{"compound": "CO2", "space_group": "C2/c", "experiment": "CO2 (alpha-CO2 (cubic), Pa-3): highest zone-centre phonon 2344 cm⁻¹ (film, 65 K, infrared transmission spectroscopy)", "method": "LDA", "remark": "without LO-TO splitting", "maximum zone-center phonon frequency (no LO-TO splitting) [cm^-1]": 2384}
{"compound": "Ag₂AlSr₂", "space_group": "Immm", "method": "MS-B86bl", "electronic DOS in a window of about ±0.2 eV centered on the Fermi energy [states/eV per atom]": 0.481}
{"compound": "CdMgS₃Sn", "space_group": "P3m1", "system": "+1% biaxial (11-20) strain at constant perpendicular cell length", "method": "r²SCAN-L", "calculated band-gap energy [eV]": 0.96}
{"compound": "CN₂Ti₄", "space_group": "I-4m2", "method": "HSE", "electronic DOS in a window of about ±0.2 eV centered on the Fermi energy [states/eV per atom]": 0.512}
{"compound": "NiPtTiZn", "space_group": "I-4m2", "system": "-0.75% uniaxial strain parallel to [100]", "method": "HSE", "V/N [Å3/atom]": 13.5}
{"compound": "Ga₆InP₄Sb₃", "space_group": "Cm", "method": "MACE-MPA-0 (machine-learned potential)", "enthalpy of formation [eV/atom]": -0.24}
{"compound": "FeNi₁₀Pt", "space_group": "C2/m", "method": "HISS", "calculated band-gap energy [eV]": 0.00}
{"compound": "Cu₃Ti", "space_group": "P4/mmm", "method": "PET-OMat-S (machine-learned potential)", "V/N [Å3/atom]": 13.3}